DFT results

With DFT (PBEsol), we obtain for monoclinic RuTa$_2$CN$_2$ (Pm) a formation enthalpy of -0.33 eV atom⁻¹.
With DFT (PBEsol), we obtain for trigonal Sn$_5$Ge$_4$Si$_3$ (P3m1) a formation enthalpy of 0.13 eV atom⁻¹.
Measurements on GeO2 (P42/mnm) find a thermal conductivity of 52.9 W/(m K) (film, 1100 nm, along c, 300 K, time-domain thermoreflectance). Calculations on orthorhombic GeO$_2$ (Fddd) with PET-MAD-S 1.6 (machine-learned potential) yield an average κ$_L$ at 300 K of 34.18 W/(m·K) and a mean phonon thermal conductivity κ$_{ph}$ at 300 K, excluding phonon-isotope scattering of 35.36 W/(m·K).
With MACE-MPA-0 (machine-learned potential), we obtain for trigonal CuAsS (P-3m1) (-2.4% biaxial strain parallel to (10-10)) a frequency of the lowest Γ-point optical mode (negative values denote imaginary frequencies) of 42.21 cm⁻¹.